Computed values

## rock-salt TaC
DFT-PBE results
remark: without LO-TO splitting
maximum zone-center phonon frequency (no LO-TO splitting): 548 1/cm

## anatase TiO2 [I41/amd], +1% uniaxial strain along [110]
DFT-PBEsol results
remark: without LO-TO splitting
maximum zone-center phonon frequency (no LO-TO splitting): 619 1/cm
experiment: unstrained TiO2 (anatase, I41/amd): highest zone-centre phonon 639 cm⁻¹ (powder, Raman)

## SnPbK2IBr5 [Pmmm]
MACE-MPA-0 (machine-learned potential) results
remark: without LO-TO splitting
maximum zone-center phonon frequency (no LO-TO splitting): 174 1/cm

## HfSc2CaO6 [P4/mmm]
SevenNet-0 (machine-learned potential) results
remark: without LO-TO splitting
maximum zone-center phonon frequency (no LO-TO splitting): 826 1/cm